Simulation summary

crystal; space group; case; method; remark; result; measured
cubic Ba₂PrSbO₆; Fm3̄m, cubic; +1.6% biaxial strain in the (110) plane; DFT-PBEsol; doubtful: the average over energy may be far from the value at the Fermi level itself, and can even change the other way; density of states within about 0.2 eV of the Fermi level 0.576 states/eV per atom; -
Co3Sn2S2; R-3m; spins ferromagnetic; DFT-PBE; -; "lattice constant a 5.389 Å; lattice constant c 13.16 Å; density 7.198 g/cm³; mean distance to the nearest neighbour 2.315 Å"; "Co3Sn2S2 (rhombohedral, R-3m): density 7.29 g/cm³ (123 K, calculated from X-ray cell); Co3Sn2S2 (R-3m): a = 5.364, c = 13.166 Å (298 K, neutron powder diffraction)"
In2Ga3AlN6; Cm; -; DFT-PBEsol; doubtful; hole mass (harmonic mean over directions) 0.408 m_e; -
trigonal RuCoNiSi₆; P3m1, trigonal; +2.25% shear strain between [11-20] and [0001]; DFT-PBE; -; density of states within about 0.2 eV of the Fermi level 0.353 states/eV per atom; -
monoclinic CuAl₄; C2/m, monoclinic; at 10 GPa; DFT-PBE; -; volume 14.1 Å³/atom; -
In2GaPSb2; Imm2; +5.4% shear strain between [100] and [001]; DFT (LDA); -; calculated band gap 0.00 eV; -
triclinic Cd₃Br₄Cl₂; P1̄, triclinic; -3.6% biaxial strain in the (100) plane; r²SCAN+D3(BJ); -; electron effective mass 0.31 m_e; -
rhombohedral ScInO₃; R32, rhombohedral; at 4 GPa; DFT-PBEsol; -; change in volume -2.144 %; -